How well do first-principles methods describe CH8N3O3P (P21)?

Volume. Calculations give 8.89 Å³/atom with r²SCAN+rVV10. Experiment gives 9.54 Å³/atom (293 K, diffraction).